DFT results

## monoclinic ordered W₀.₅Mo₀.₅O₃ (#4)
SevenNet-0 (machine-learned potential) results
wavenumber of the lowest-lying optical phonon at the Brillouin zone centre (negative if imaginary): 34.18 1/cm

## tetragonal B₂PN (#115), -0.8% biaxial strain in the (001) plane
DFT (PBEsol) results
lattice parameter a: 2.863 Å
c: 4.150 Å
mass per unit volume: 3.252 g/cm³
average distance from each atom to its closest neighbor: 1.720 Å
minimum distance from N to its nearest neighbors: 1.665 Å
longest center-to-vertex distance in the N coordination polyhedron: 1.665 Å

## marcasite-type FeSe2 (Pnnm)
GW (G0W0 from PBE) results
remark: doubtful: the k-points may have missed a band edge, or a crossing of bands
calculated band gap Eg: 0.60 eV
measured: band gap = 1.0 eV (orthorhombic)

## tetragonal Cu₂HgSiSe₄ (#82)
PBE+D3 results
calculated direct band gap: 0.191 eV

## orthorhombic CoAgCu₃ (#44), -0.5% uniaxial strain along [010]
EAM (force field) results
remark: doubtful: it relaxed to a cell whose proportions differ from the given one's by over 8%
mean atomic volume: 13.1 Å³/atom

## monoclinic ordered Hf₀.₅Zr₀.₅GeO₄ (#3)
MACE-MPA-0 (machine-learned potential) results
remark: without LO-TO splitting
maximum zone-center phonon frequency (no LO-TO splitting): 731 1/cm

## CrMoO₆, nanosheet, -1% biaxial strain in its plane
DFT (PBEsol) results
me*: 0.91 m_e

## L1₂-ordered Pt₃Ag, +1% biaxial strain in the (110) plane
DFT (PBEsol) results
mass per unit volume: 18.63 g/cm³
average distance from each atom to its closest neighbor: 2.760 Å
minimum distance from Ag to its nearest neighbors: 2.760 Å
longest center-to-vertex distance in the Ag coordination polyhedron: 2.814 Å
out-of-plane strain normal to (110): -0.936 %

## tetragonal Li₄BaN₂ (#141), +1% biaxial strain in the (110) plane, other dimensions held
DFT (PBEsol) results
me*: 0.28 m_e

## tetragonal NiCu₈Sn₃ (#119)
DFT (PBEsol) results
E_f: 0.00 eV per atom

## cubic lanthanum aluminum oxide, +0.8% uniaxial strain along [111]
DFT (PBE) results
mean atomic volume: 11.2 Å³/atom
measured: unstrained LaAlO3 (Pm-3m): volume = 11.08 Å³/atom (diffraction)

## monoclinic CoPdNi₂Si₈ (#8), +1.6% biaxial strain in the (001) plane, other dimensions held
DFT (r2SCAN) results
calculated band gap Eg: 0.00 eV

## rhombohedral RbLuSe₂ (#166), -3% uniaxial strain along [0001]
SevenNet-0+D3(BJ) (machine-learned potential) results
remark: without LO-TO splitting
maximum zone-center phonon frequency (no LO-TO splitting): 167 1/cm

## monoclinic NaFeP₂S₇ (#5)
PET-OMat-S (machine-learned potential) results
E_f: -0.40 eV per atom

## tetragonal ZrAg (#123)
DFT (PBEsol) results
mass per unit volume: 8.734 g/cm³
average distance from each atom to its closest neighbor: 2.965 Å
lattice parameter a: 2.965 Å
c: 4.307 Å
smallest separation between any silver atom and another atom: 2.965 Å

## cubic triniobium germanide (#221)
DFT (r2SCAN) results
remark: doubtful
⟨vF⟩: 3.287 10⁵ m/s

## tetragonal Cs₂MgH₂F₂ (#139), +1.5% uniaxial strain along [001]
DFT (PBEsol) results
mean atomic volume: 18.7 Å³/atom

## SrCaHfSnO6 (F-43m)
DFT (PBEsol) results
mean atomic volume: 13.4 Å³/atom

## DyFeNi4 (P-6m2)
DFT (PBE) results
density of states within about 0.2 eV of the Fermi energy: 1.613 states/eV per atom
spin polarization P close to the Fermi level: -71.18 %
maximum atom-resolved spin moment: 4.722 μB

## Ba4BiSb (I4mm)
DFT (PBEsol) results
mean atomic volume: 41.9 Å³/atom

## monoclinic ordered In₀.₂₅Ga₀.₃₇₅Al₀.₃₇₅N (#6), -1.5% biaxial strain in the (001) plane
DFT (PBEsol) results
calculated direct band gap: 1.022 eV

## trigonal NiMo₂ (#164)
SevenNet-0 (machine-learned potential) results
wavenumber of the lowest-lying optical phonon at the Brillouin zone centre (negative if imaginary): 53.34 1/cm

## tetragonal ordered In₀.₅Ga₀.₂₅Al₀.₂₅Sb (#115)
DFT (r2SCAN) results
E_f: -0.23 eV per atom

## indium(III) phosphide
PBE0@PBE results
calculated direct band gap: 2.016 eV
measured: band gap = 1.35 eV (sphalerite, at Γ)